We ran TM on wolframite-type NiMoO₄ (remark: not the ground state) and found that its largest spin moment on one atom is 1.586 μB. Experiment gives NiMoO4 (C2/m) an ordered moment of 1.45 μB (for Ni, 1.5 K, neutron powder diffraction).
We ran r2SCAN meta-GGA on Y5IrRhO12 in C2 and found that its largest spin moment on one atom is 0.905 μB.
When GdNbO₄ in I4₁/amd, tetragonal is calculated with HSE06 hybrid DFT, the largest spin moment on one atom is 6.845 μB.
We ran HSEsol on the (010) surface of SrAgCrTe3 in P21/m (8.4 Å film) and found that its largest spin moment on one atom is 3.504 μB.